First-principles data

Task: estimate the revPBE+D3 result for Ba2TiO4 in P2_1/c.
Answer: lattice constant a 6.150 Å, lattice constant b 7.682 Å, lattice constant c 11.884 Å and cell angle β 117.57 degrees

Task: estimate the GGA-PBE result for chalcopyrite CdSiAs2.
Answer: lattice constant a 5.972 Å and lattice constant c 11.084 Å
In the lab, it shows a = 5.884, c = 10.882 Å (chalcopyrite, 298 K).

Q: What does HSE give for mullite-type BiMn2O5?
A: The lattice constant a is 7.607 Å, the lattice constant b is 8.510 Å and the lattice constant c is 5.731 Å.
Experiment gives it a = 7.54, b = 8.534, c = 5.766 Å (diffraction, on the paper's own axes).

Q: What does vdW-DF-cx give for ferroelectric LiNbO3 in R3c?
A: The lattice constant a is 5.147 Å and the lattice constant c is 13.856 Å.
When it is measured, a = 5.152, c = 13.869 Å (293 K, diffraction).

Task: estimate the HSE result for tolbachite (CuCl2) in C2/m.
Answer: lattice constant a 7.405 Å, lattice constant b 3.303 Å, lattice constant c 7.553 Å and cell angle β 119.74 degrees
Experiment gives it a = 6.904, b = 3.3, c = 6.824 Å (298 K, powder X-ray diffraction, on the paper's own axes).

Task: estimate the rVV10 result for AuGa2 in Fm-3m.
Answer: lattice constant a 6.307 Å
In experiments on it, a = 6.076 Å.

Q: What does PBE0 give for B19 TiPd in Pmma?
A: The lattice constant a is 4.530 Å, the lattice constant b is 2.831 Å and the lattice constant c is 4.861 Å.
Measurements on it find a = 4.55 Å (powder, X-ray diffraction, on the paper's own axes).

Q: What does HSE06+D3 give for Ti2AlN in P6_3/mmc?
A: The lattice constant a is 2.919 Å and the lattice constant c is 13.360 Å.
As measured, it has a = 2.989, c = 13.614 Å (H phase, 298 K).

Q: What does vdW-DF3-opt2 give for hcp Tb in P63/mmc?
A: The lattice constant a is 3.562 Å and the lattice constant c is 5.593 Å.
Experiment gives it a = 3.585, c = 5.664 Å (hcp, X-ray diffraction).

Task: estimate the SCAN result for perovskite CaSnO3.
Answer: lattice constant a 5.675 Å, lattice constant b 7.887 Å and lattice constant c 5.502 Å
Measurements on it find a = 3.93 Å (perovskite, cubic perovskite cell, on the paper's own axes).

Q: What does RPBE give for yellow InCl (remark: it relaxed far from the starting structure)?
A: The lattice constant a is 14.334 Å.
In experiments on InCl (P213), a = 12.373 Å (β (yellow, cubic)).

Task: estimate the RPBE result for hexagonal Pd2Ge in P-62m.
Answer: lattice constant a 6.808 Å and lattice constant c 3.545 Å
Measurements on it find a = 6.712, c = 3.408 Å (Fe2P type).

Q: What does DFT-LDA give for Mg4Nb2O9 in P-3c1?
A: The lattice constant a is 5.105 Å and the lattice constant c is 13.834 Å.
In experiments on Mg4Nb2O9 (P-3c1), a = 5.171 Å (Nb2Mn4O9 type).

Q: What does HSEsol give for cubic Laves phase YFe2?
A: The lattice constant a is 7.418 Å.
Measurements on it find a = 7.357 Å (C15 cubic Laves phase, 300 K, powder XRD).

Task: estimate the r2SCAN+rVV10 result for alpha-BeCl2.
Answer: lattice constant a 5.155 Å, lattice constant b 9.693 Å and lattice constant c 5.204 Å
In experiments on it, a = 5.285, b = 9.807, c = 5.227 Å (diffraction, on the paper's own axes).

Task: estimate the r²SCAN result for BaCuB2O5 in C2.
Answer: lattice constant a 6.470 Å, lattice constant b 9.159 Å, lattice constant c 4.020 Å and cell angle β 96.25 degrees
In the lab, it shows a = 6.485, b = 9.165, c = 3.971 Å (on the paper's own axes).